GGA-PBEsol gives an isolated sheet of plumbous chloride (PbCl2) (2L, θ = 0°, Cl aligned over a deeper Cl atom) a valence band maximum below the vacuum level of 7.25 eV.
GGA-PBEsol predicts that trigonal In2ScGaN4 (space group P3m1) (superlattice with 2/2 periodicity) has a theoretical density of 5.900 g/cm3, an average nearest-neighbor distance of 2.051 Å, a unit-cell parameter a of 3.432 Å, a cell parameter along the c axis of 22.09 Å, an average distance between Ga and its 4 nearest neighbours of 2.026 Å and an average distance between Sc and its 4 nearest neighbours of 2.078 Å.
PBE+D3(BJ) predicts that monoclinic AlVS4 (space group P2/m) has an average distance between S and its 3 nearest neighbours of 2.360 Å.
GGA-PBEsol gives matlockite-type BaFBr (space group P4/nmm) an average ε_∞ of 3.376, a directionally averaged long-wavelength refractive index of 1.837 and a refractive index difference n_e − n_o of -0.024. Experimentally, BaFBr (P4/nmm) has a refractive index of 1.738 (powder, at 589 nm, in the basal plane, grain immersion in white light).
PET-MAD-S 1.6 (machine-learned potential) predicts that trigonal Ge2NbSiC2Sn2 (space group P3m1) (superlattice with 1/1 periodicity) has a polycrystalline shear modulus in the Voigt-Reuss-Hill approximation of 39.33 GPa, an E_VRH of 103.2 GPa, an elastic stiffness constant C11 of 137.2 GPa, an elastic stiffness constant C12 of 42.82 GPa, an elastic stiffness constant C13 of 75.46 GPa and an elastic stiffness constant C33 of 191.7 GPa.
GGA-PBEsol predicts that HfZrN2 (space group P-6m2) has an E_form of -1.89 eV per atom.
PBE+D3(BJ) gives an isolated sheet of WSTe (180°-twisted bilayer, S-on-Te stacking) (remark: doubtful) a valence band maximum below the vacuum level of 3.10 eV.
PET-MAD-S 1.6 (machine-learned potential) predicts that tetragonal BST 50/50 (BaSrTi2O6) (space group P4mm) (superlattice with 2/2 periodicity) has a V/N of 12.4 A^3/atom.
PET-OMat-S (machine-learned potential) gives monoclinic ZrWSn2S8 (space group C2/m) a V/N of 24.2 A^3/atom.
GGA-PBEsol predicts that Li2InAs (space group P4/mmm) has an E_form of -0.38 eV per atom.
PET-MAD-S 1.6 (machine-learned potential) predicts that monoclinic Hf3ZrSi2N2 (space group Pm) has an elastic Debye temperature θ_D of 398.0 K.
r2SCAN+rVV10 predicts that trigonal TiReS2Te2 (space group P3m1) (remark: doubtful: it includes the strain energy of another functional's geometry) has an E_form of -0.58 eV per atom.